| Crystal | Symmetry | experiment | Method | Average volume per atom [Å³/atom] |
|---|---|---|---|---|
| lanthanum manganese carbide LaMnC | P4/nmm | - | r2SCAN meta-GGA | 17.6 |
| niobium manganese carbide NbMnC2 | P-6m2 | - | DFT (PBE) | 9.8 |
| C1 Ge3 Hf3 Ta2 | P6_3/mcm | - | r2SCAN meta-GGA | 16.0 |
| intermetallic ZrGa2 | Cmmm | volume 17.69 Å³/atom (diffraction) | r2SCAN meta-GGA | 17.7 |
| intermetallic Na2AuTl | P6_3/mmc | - | r2SCAN meta-GGA | 24.6 |
| BaSn2As2 | P-3m1 | - | HSE06 hybrid DFT | 31.6 |
| silver titanium iodide Ag3Ti3I14 | P1 | - | r2SCAN+rVV10 | 37.3 |
| Br2 Ca1 Cs2 I2 | I4/mmm | - | HSEsol | 43.2 |
| intermetallic LiSrBi | P6_3/mmc | - | r2SCAN+rVV10 | 29.1 |
| potassium copper oxide K5Cu4O9 | Immm | - | r2SCAN meta-GGA | 17.8 |
| intermetallic MnCo2Ni | Fm-3m | - | r2SCAN meta-GGA | 11.4 |
| NaTiF5 | I212121 | - | r2SCAN meta-GGA | 17.0 |
| silver gold chloride Ag2AuCl4 | Cmmm | - | r2SCAN+rVV10 | 22.6 |
| yttrium silver sulfide YAgS2 | P2_12_12_1 | - | r2SCAN meta-GGA | 22.2 |
| CaBeVN3 | P21 | - | HSE06 hybrid DFT | 11.2 |
| beryllium sulphate (BeSO4) | Cc | BeSO4 (I-4): volume 11.59 Å³/atom (diffraction) | HSE06 hybrid DFT | 12.2 |
| radium lutetium protactinium oxide Ra2LuPaO6 | C2/m | - | r2SCAN meta-GGA | 16.9 |
| cesium potassium selenide CsKSe | P4/nmm | - | HSE06 hybrid DFT | 43.8 |
| niobium manganese iron boride Nb3Mn2FeB3 | Cmcm | - | r2SCAN meta-GGA | 12.1 |
| LaMnB4C | Cmmm | - | r2SCAN meta-GGA | 10.8 |
| Co1 Mo1 O6 Te1 | P2_12_12 | volume 13.04 Å³/atom (298 K, diffraction) | r2SCAN+U+rVV10 | 12.8 |
| scandium beryllium phosphide ScBeP | P6_3/mmc | - | r2SCAN meta-GGA | 13.7 |
| lanthanum manganese germanide LaMn2Ge2 | I4/mmm | - | DFT (PBE) | 19.1 |
| sodium manganese trichloride (NaMnCl3) | I-4 | NaMnCl3 (R-3): volume 23.36 Å³/atom (diffraction) | r2SCAN+U | 27.9 |